Calculated properties

| Formula | Space group | Functional | Remark | Result | expt. |
|---|---|---|---|---|---|
| RhNiRu | I4mm | DFT-r2SCAN | - | average volume per atom 13 Å3/atom | - |
| In4Al2PAs5 | P3m1 | PBE0 | - | computed smallest direct gap 1.706 eV | - |
| ScFrO2 | P6_3/mmc | r2SCAN+D3(BJ)-ATM | - | εs 30 | - |
| Rb2PdF5 | P4/mmm | DFT (LDA) | - | average volume per atom 17 Å3/atom | - |
| W5MoTa4 | P4/mmm | MS1 | - | average volume per atom 16 Å3/atom | - |
| NiAs-type BaO | - | DFT (LDA) | without LO-TO splitting | ω_max(Γ) 438 1/cm | BaO (Fm-3m): highest zone-centre phonon 146 cm⁻¹ (infrared TO mode) |
| Li2KAsS4 | I-42m | DFT (LDA) | - | enthalpy of formation -1.0 eV/atom | - |
| SnSi5C6 | P31m | DFT-PBEsol | - | enthalpy of formation -0.1 eV/atom | - |